Calculated properties

Compound, Space group, Case, Method, Remark, Result, measured
SrTe, "P6₃/mmc, hexagonal", "(101̄0)-oriented surface, t_film = 11.9 Å", evGW0@PBEsol, -, calculated E_gap 3.59 eV, bulk SrTe (Fm-3m): smallest direct gap = 3.6 eV (optical spectroscopy)
In₄AlP₂As₃, "Cm, monoclinic", "(010)-oriented surface, t_film = 6.3 Å", DFT-LDA, -, VBM depth below vacuum 5.31 eV, -
Ra₂ScPtO₆, "Fm3̄m, cubic", "point defect N_O, sublattice concentration 1/24", r²SCAN, -, density of states within about 0.4 eV of the Fermi energy 0.530 states/eV per atom, -
Ru2Si, Pnma, "Pd substituting for Ru (site 2 of 2), 1 in 16", SG4, -, density of states within about 0.4 eV of the Fermi energy 0.774 states/eV per atom, -
AlSiTe, "C2/m, monoclinic", -, rev-vdW-DF2, -, volume 27.2 Å³/atom, -
In₂Ga₂Se₃Te, "Pm, monoclinic", "atomically thin sheet, 1L nanosheet", HISS, doubtful, electron affinity (EA) 4.17 eV, -
Zn₆STe₅, "Pm, monoclinic", "point defect Cu_Zn (site 5 of 6), sublattice concentration 1/12", DFT-LDA, -, ΔE_sub 1.00 eV, -
LiSbS, "P2₁/m, monoclinic", -, HSE, -, formation enthalpy -0.80 eV/atom, -
Sc₃Pd₂, "P4/mbm, tetragonal", -, BLYP, -, density of states within about 0.2 eV of the Fermi energy 1.113 states/eV per atom, -
CaLa₂Si₂, "P4/mbm, tetragonal", "neutral point defect Bᵢ, 30-atom supercell, referenced to the pure elements", DFT-LDA, doubtful: it includes the strain energy of another functional's geometry, ΔE_f 1.07 eV, -
Y₃ScAl₂In₂N₈, "P2/m, monoclinic", -, HSE, -, calculated E_gap 2.58 eV, -
PtPd₂Te₃Se₃, "R3, rhombohedral", -, HSE06+D3(BJ), -, calculated E_gap 0.00 eV, -
ScZnVO₄, "Imma, orthorhombic", "point defect F_O (next to 2 Sc, 1 V and 1 Zn), sublattice concentration 1/16", r²SCAN+D3(BJ)-ATM, -, spin polarization P close to the Fermi level 99.98 %; total magnetic moment per cell 9 μB; maximum local spin moment 1.827 μB, -
Y3AlSe2, Immm, "(001) surface, 12.7 Å film", r²SCAN+rVV10, -, electron work function 2.78 eV, -
Ir7NiSnGe3, Cm, -, r²SCAN, -, calculated E_gap 0.00 eV, -
HfSn₃S₂Se₆, "Pm, monoclinic", "point defect Cl_S (next to 3 Sn), sublattice concentration 1/8", rev-vdW-DF2, -, ΔE_sub -1.14 eV, -
TaO2, P21/c, "(010) surface, 4.8 Å film", r²SCAN+D3(BJ)-ATM, -, surface energy per unit area 1.60 J m⁻², -
Ti₄GaC₂S, "P6̄m2, hexagonal", "(112̄0)-oriented surface, t_film = 4.7 Å", r²SCAN, -, surface energy per unit area 2.40 J m⁻², -
HfZr5FeAs2, Amm2, -, r²SCAN, -, volume 19.2 Å³/atom, -
Ge₂ZrF₈, "C2/m, monoclinic", "point defect O_F (site 3 of 3), sublattice concentration 1/32", r²SCAN+rVV10, "doubtful: the cells may differ in a second way, such as a distortion that only some of them made, so their differences needn't come from the stated change", ΔE_sub 1.74 eV, -
ScAgGe, "P6̄m2, hexagonal", "(112̄0)-oriented surface, t_film = 6.5 Å", GGA-PBEsol, -, calculated E_gap 0.00 eV, -
TiCo₆Al₅, "Cmmm, orthorhombic", "neutral point defect v_Al (site 2 of 3), 36-atom supercell, referenced to the pure elements", r²SCAN+rVV10, doubtful: it includes the strain energy of another functional's geometry, ΔE_f 3.26 eV, -
Hf₂TiCrN₄, "I4̄m2, tetragonal", "neutral point defect v_Cr, 32-atom supercell, referenced to the pure elements", GGA-PBEsol, -, ΔE_f -0.21 eV, -
Hf₂VN₃, "P3̄m1, trigonal", -, r²SCAN+SOC, doubtful, density of states within about 0.2 eV of the Fermi energy 0.476 states/eV per atom, -